{"compound": "Ag3Pd2Mg3", "space_group": "P-62m, No. 189", "method": "AM05", "theoretical VBM–CBM gap [eV]": 0.00}
{"compound": "BiLaRb2TeS3", "space_group": "Pm, No. 6", "method": "DFT-PBEsol", "theoretical VBM–CBM gap [eV]": 2.05}
{"compound": "Zn3SeTe2", "space_group": "Imm2, No. 44", "method": "DFT-r2SCAN", "theoretical VBM–CBM gap [eV]": 1.59}
{"compound": "GaBP2", "space_group": "P3m1, No. 156", "system": "+2.4% biaxial strain in the (10-10) plane, other dimensions held", "method": "DFT-HSE06", "theoretical VBM–CBM gap [eV]": 0.90}
{"compound": "NiNb2", "space_group": "Fmmm, No. 69", "method": "HSEsol", "theoretical VBM–CBM gap [eV]": 0.00}
{"compound": "stibnite Sb2S3", "system": "+4.5% biaxial strain in the (001) plane", "method": "r2SCAN50", "remark": "doubtful: the step to a band edge, which was taken from another method's bands, may not hold here", "theoretical VBM–CBM gap [eV]": 3.59, "lab value": "unstrained Sb2S3 (Pnma): band gap = 1.63 eV (300 K, direct)"}
{"compound": "MoCl6", "space_group": "P-31m, No. 162", "system": "at 0.5 GPa", "method": "HSE06+D3", "theoretical VBM–CBM gap [eV]": 1.91}
{"compound": "Cu2AuPtPd", "space_group": "Cm, No. 8", "system": "at 5 GPa", "method": "DFT-r2SCAN", "theoretical VBM–CBM gap [eV]": 0.00}
{"compound": "TaBi2NaO6", "space_group": "R3, No. 146", "system": "+3% biaxial strain in the (10-10) plane, other dimensions held", "method": "HSEsol", "theoretical VBM–CBM gap [eV]": 4.17}
{"compound": "Sc6Ru2Li3Ag", "space_group": "I4mm", "method": "DFT-r2SCAN", "theoretical VBM–CBM gap [eV]": 0.00}
{"compound": "ScInS2", "space_group": "R3m", "method": "SG4", "theoretical VBM–CBM gap [eV]": 0.00}
{"compound": "Mo10NbTa", "space_group": "C2/m, No. 12", "method": "HSE12s", "theoretical VBM–CBM gap [eV]": 0.00}
{"compound": "Zn2YBaGe2", "space_group": "P-3m1, No. 164", "method": "M06-SX", "theoretical VBM–CBM gap [eV]": 0.00}
{"compound": "SrSnF6", "space_group": "P312", "method": "WC", "theoretical VBM–CBM gap [eV]": 5.18}
{"compound": "Ag2CsCl2I", "space_group": "P2_1/m, No. 11", "method": "DSH", "theoretical VBM–CBM gap [eV]": 4.95}
{"compound": "BiOF", "space_group": "R-3m, No. 166", "method": "mTASK", "theoretical VBM–CBM gap [eV]": 4.68, "lab value": "BiOF (P4/nmm): band gap = 3.4 eV"}
{"compound": "PbZnCuAgTe4", "space_group": "I-4, No. 82", "method": "DFT-HSE06", "theoretical VBM–CBM gap [eV]": 0.00}
{"compound": "YSO", "space_group": "Cmce", "system": "on the lattice of LaSO", "method": "DFT-HSE06", "theoretical VBM–CBM gap [eV]": 2.11}
{"compound": "LaSbO4", "space_group": "I4_1/a, No. 88", "method": "DFT-HSE06", "theoretical VBM–CBM gap [eV]": 4.68}
{"compound": "Zn4CdSeTe4", "space_group": "R3m, No. 160", "method": "DFT-HSE06", "theoretical VBM–CBM gap [eV]": 1.30}
{"compound": "Zr2CO", "space_group": "Pmma, No. 51", "system": "on the lattice of Zr2CN", "method": "DFT-HSE06", "theoretical VBM–CBM gap [eV]": 0.00}
{"compound": "SrBaC4", "space_group": "P-1, No. 2", "method": "r2SCANh+SOC", "theoretical VBM–CBM gap [eV]": 3.29}
{"compound": "epsilon-Mn4N", "system": "at 3 GPa", "method": "DFT-PBEsol", "theoretical VBM–CBM gap [eV]": 0.00}
{"compound": "Ru2MnNb", "space_group": "P4/mmm, No. 123", "method": "r2SCAN-L", "theoretical VBM–CBM gap [eV]": 0.00}
{"compound": "Mg3Co2Cu", "space_group": "Cmmm", "method": "vdW-DF-cx", "theoretical VBM–CBM gap [eV]": 0.00}
{"compound": "NiAuSn", "space_group": "I4/mmm", "system": "-1.5% uniaxial strain along [100]", "method": "rev-vdW-DF2", "theoretical VBM–CBM gap [eV]": 0.00}
{"compound": "NbSrNO2", "space_group": "P4mm, No. 99", "method": "QSGW", "theoretical VBM–CBM gap [eV]": 3.82, "lab value": "NbSrNO2 (alloy, I4/mcm): band gap = 1.9 eV (optical absorption edge)"}
{"compound": "BaLuO6Cl", "space_group": "P312", "method": "r2SCAN+D4", "theoretical VBM–CBM gap [eV]": 1.68}
{"compound": "Ta2LuLaO8", "space_group": "C2, No. 5", "method": "DD-RSH-CAM", "theoretical VBM–CBM gap [eV]": 7.02}
{"compound": "ZrCaF6", "space_group": "Fm-3m, No. 225", "system": "on the lattice of CaTiF6", "method": "DD-r2SCANH", "theoretical VBM–CBM gap [eV]": 13.79}
{"compound": "Ga4P3Sb", "space_group": "Amm2, No. 38", "method": "r2SCAN+D3(BJ)-ATM", "theoretical VBM–CBM gap [eV]": 0.50}
{"compound": "Ag2ScGaSSe3", "space_group": "P1", "method": "DFT-r2SCAN", "theoretical VBM–CBM gap [eV]": 1.84}